Computed values

With MS-PBEl, we obtain for Al3Rh2Ti (P4/mmm) (+0.75% biaxial strain parallel to (001)) a volume per atom of 14.4 Å3/atom.

With PBEsol on HSE06 bands + SOC, we obtain for ordered In0.5Al0.5Sb (P-4m2) (at 3 GPa) a directionally averaged electron mobility at 300 K of 640.3 cm2/V·s, an electron mobility in the ab plane at 300 K of 534.4 cm2/V·s, an electron mobility along the c axis at 300 K of 852.1 cm2/V·s, a direction-averaged hole drift mobility at 300 K of 835.8 cm2/V·s, an in-plane (ab) hole mobility at 300 K of 912.7 cm2/V·s and a mobility of holes in the c direction at 300 K of 681.9 cm2/V·s. As measured, In0.5Al0.5Sb (alloy, F-43m) at ambient pressure has a hole mobility of 80 cm²/(V s) (298 K). As measured, In0.5Al0.5Sb (alloy, F-43m) has a hole mobility of 80 cm²/(V s) (298 K, p-type).

Calculations on Mo2S2SeTe (P3m1) with optB88-vdW (remark: without LO-TO splitting) yield a highest phonon wavenumber at q = 0 (without LO–TO splitting) of 364 1/cm.

With r²SCAN, we obtain for CuFSeSr (P4/nmm) a ρ of 5.689 g/cm³, an average nearest-neighbour interatomic distance of 2.497 Å, an a-axis length of 4.054 Å, a lattice parameter c of 8.848 Å and a mean distance d_avg of the 4 nearest atoms from the Se site of 2.514 Å. When it is measured, a = 4.063, c = 8.842 Å (diffraction).

Calculations on ZnMoF6 (R-3) with BEEF-vdW yield a volume per atom of 14.1 Å3/atom.

With MVS, we obtain for In2Ga3P4As (Imm2) an orientationally averaged effective hole mass (harmonic average) of 0.275 m₀.

With PET-OMat-S (machine-learned potential), we obtain for GeHf (Pnma) a highest Γ-point phonon frequency of the simulation cell of 228.8 1/cm.

Calculations on CaGeHfO5 (C2/c) (+2% biaxial strain parallel to (001)) with MACE-MPA-0 (machine-learned potential) yield a volume per atom of 14.1 Å3/atom.

Calculations on Mn5Si (Cmmm) with GGA-PBEsol yield a total magnetic moment per atom of 0.51 Bohr magnetons per atom.

Calculations on AlLuOY2 (P4/mmm) with MACE-MPA-0 (machine-learned potential) (remark: without LO-TO splitting) yield a highest phonon wavenumber at q = 0 (without LO–TO splitting) of 361 1/cm.

Calculations on chalcopyrite AgGaS2 with HSE yield a volume per atom of 21.7 Å3/atom. In experiments on it, the volume is 21.15 Å³/atom (diffraction).

Calculations on F6SrVZn (P312) with r2SCAN+D3(BJ) yield a me* of 0.57 m₀.